First-principles data

When tetragonal SrGaAlSe₄ in P4/nbm is calculated with Hartree-Fock, the calculated band gap is 8.97 eV.
When Al4P2AsSb in Pmm2 is calculated with HSE06@PBE, the calculated band gap is 1.17 eV.
We ran GGA-PBEsol on monoclinic MgTl₂Cl₄ in C2/m and found that its calculated band gap is 3.15 eV.
When zinc-blende ZnS in F-43m (+2.25% shear strain between [110] and [001]) is calculated with HISS, the calculated band gap is 3.86 eV. In experiments on unstrained ZnS (zincblende, F-43m), the band gap is 3.54 eV (300 K, direct).
When trigonal InAl₅AsSb₅ in P3m1 (at 1.5 GPa) is calculated with r²SCAN, the calculated band gap is 0.95 eV.
We ran GGA-PBEsol on trigonal RbPtO₆Br in P312 and found that its calculated band gap is 1.11 eV.
When orthorhombic HfTiGe₄ in Amm2 (+1.2% biaxial strain in the (001) plane) is calculated with HISS+SOC, the calculated band gap is 0.00 eV.
When GeSiO4 in Cmmm (at 6 GPa) is calculated with B1WC, the calculated band gap is 5.21 eV.
When PbB2SnO6 in R-3 (+3% uniaxial strain along [0001], other dimensions held) is calculated with LAK, the calculated band gap is 4.25 eV.
When tetragonal NaMgAs in P4/nmm is calculated with TASK, the calculated band gap is 3.03 eV.
We ran LC-ωPBE+SOC on tetragonal LiHg₂AlSe₄ in I-4 and found that its calculated band gap is 6.14 eV.
We ran PBEsol+DMFT on rhombohedral Fe₂Ni₂Ga in R-3m (on the lattice of Fe2Ni2Al) and found that its calculated band gap is 0.00 eV.
When orthorhombic lanthanum tantalate (-3% biaxial strain in the (100) plane) is calculated with HSE, the calculated band gap is 4.72 eV.
We ran r2SCAN+rVV10 on kagome-staircase nickel orthovanadate and found that its calculated band gap is 1.67 eV. Experiment gives Ni3V2O8 (Cmce) a band gap of 2.35 eV (Kagome staircase, commensurate antiferromagnetic state, single crystal, 1.6 K, optical absorption).
We ran HSE on γ-magnesium orthogermanate (-3% uniaxial strain along [001]) and found that its calculated band gap is 5.33 eV. Measurements on Mg2GeO4 (spinel, Fd-3m) find an optical gap of 5.1 eV (film, spectroscopic ellipsometry).
When CaCu5-type SrPt₅ (+2.4% biaxial strain in the (10-10) plane) is calculated with TASK, the calculated band gap is 0.00 eV.
We ran HSE on monoclinic SnGe₂Te₃ in Cm and found that its calculated band gap is 0.70 eV.
When monoclinic Sn₃S₅Se in Cm is calculated with r2SCAN+rVV10, the calculated band gap is 1.42 eV.
We ran HSE on trigonal SrCaNI in P-3m1 and found that its calculated band gap is 3.06 eV.
We ran vdW-DF-cx on orthorhombic strontium stannate (SrSnO₃) in Imma (+2.25% shear strain between [010] and [100]) and found that its calculated band gap is 1.51 eV. Experiment gives unstrained SrSnO3 (Pnma) a band gap of 4.16 eV.
We ran PBEsol+DMFT on monoclinic V₄CN in C2/m and found that its calculated band gap is 0.00 eV.
When tetragonal ZrNbRe₂ in P4/mmm is calculated with HSE, the calculated band gap is 0.00 eV.
We ran SCAN0 on orthorhombic Mg₃ZnO₄ in Cmmm (+2.4% biaxial strain in the (001) plane) and found that its calculated band gap is 6.09 eV.
When tetragonal FeCd₂Ag in P4/mmm (+2% biaxial strain in the (001) plane) is calculated with HSE12s, the calculated band gap is 0.00 eV.
When monoclinic KNaHOCl in Pm is calculated with DSH, the calculated band gap is 8.38 eV.
We ran HSE on trigonal Cs₂AgIrCl₆ in P-3m1 and found that its calculated band gap is 3.51 eV.
When orthorhombic BaSnZnSb₂ in Cmc2₁ (at 1 GPa) is calculated with GGA-PBEsol, the calculated band gap is 0.00 eV.
When orthorhombic BaCa₅HfO₈ in Immm is calculated with HSE, the calculated band gap is 5.05 eV.
We ran HSE on monoclinic Mg₄InGaBi₂N₈ in Pm and found that its calculated band gap is 1.43 eV.
When HfFeIrTl in F-43m is calculated with HISS (remark: doubtful), the calculated band gap is 0.88 eV.
When KLiBe2P2 in P-3m1 is calculated with DFT-LDA, the calculated band gap is 1.25 eV.
When rhombohedral SnGeSeTe in R3m (+3% biaxial strain in the (0001) plane) is calculated with HISS, the calculated band gap is 0.82 eV.